{"compound": "KClF", "space_group": "I4/mmm", "method": "DFT (PBEsol)", "ω_max(Γ) of the simulation cell [cm^-1]": 438.3}
{"compound": "AsBeLi", "space_group": "P4/nmm", "system": "+3% biaxial strain in the (100) plane", "method": "PET-OMat-S (machine-learned potential)", "average lattice thermal conductivity at 300 K [W m⁻¹ K⁻¹]": 4.508, "lattice thermal conductivity perpendicular to the c axis at 300 K [W m⁻¹ K⁻¹]": 5.805, "c-axis lattice thermal conductivity at 300 K [W m⁻¹ K⁻¹]": 1.914, "orientation-averaged phonon thermal conductivity at 300 K for isotopically pure material [W m⁻¹ K⁻¹]": 4.514}
{"compound": "Y3LuSb2Te2", "space_group": "Cm", "method": "DFT (r2SCAN)", "average nearest-neighbor distance around Y (CN = 6) [angstrom]": 3.094, "average nearest-neighbor distance around Lu (CN = 6) [angstrom]": 3.044}
{"compound": "NbRuCo2", "space_group": "P4/mmm", "system": "on the lattice of VRuCo2", "method": "BEEF-vdW", "lowest ω_opt(Γ) (< 0 if imaginary) [cm^-1]": 178.0}
{"compound": "BiCs3O9Ta2", "space_group": "P-3m1", "method": "HSE12", "computed lowest direct bandgap [eV]": 2.378}
{"compound": "Al4NP2Bi", "space_group": "P-4m2", "method": "LAK", "heat of formation [eV/atom]": -0.37}
{"compound": "AuCaPbZn2", "space_group": "I4mm", "method": "DFT (r2SCAN)", "lowest ω_opt(Γ) (< 0 if imaginary) [cm^-1]": 42.79}
{"compound": "Cu3In", "space_group": "Pm-3m", "method": "DFT-LDA", "lowest ω_opt(Γ) (< 0 if imaginary) [cm^-1]": 118.0}
{"compound": "L12 MnPt3", "space_group": "Pm-3m", "system": "-0.8% biaxial strain in the (110) plane", "method": "WC", "computed E_gap [eV]": 0.00}
{"compound": "MoNbRhTa", "space_group": "F-43m", "method": "MACE-MPA-0 (machine-learned potential)", "remark": "without LO-TO splitting", "highest optical phonon frequency at Γ [cm^-1]": 209}
{"compound": "Zn3MoO6", "space_group": "R3", "system": "-1% biaxial strain in the (0001) plane", "method": "DFT (PBEsol)", "computed lowest direct bandgap [eV]": 1.792}
{"compound": "AlB2-type CrB2", "space_group": "P6/mmm", "method": "hybrid DFT (HSE06)", "mean atomic volume [Å^3/atom]": 7.9, "observed": "volume 7.82 Å³/atom (diffraction)"}
{"compound": "BaPbTe2", "space_group": "R-3m", "method": "DFT (PBEsol)", "heat of formation [eV/atom]": -1.05}
{"compound": "Ga2Al2PSb3", "space_group": "Fmm2", "method": "MS1", "hole effective mass (harmonic mean over directions) [m_e]": 0.169}
{"compound": "MoSeTe", "space_group": "P-3m1", "system": "on the lattice of ZrSeTe", "method": "HISS", "computed E_gap [eV]": 0.00}
{"compound": "PbGe", "space_group": "C2/m", "system": "at 2 GPa", "method": "PET-MAD-S 1.6 (machine-learned potential)", "lowest ω_opt(Γ) (< 0 if imaginary) [cm^-1]": 23.15}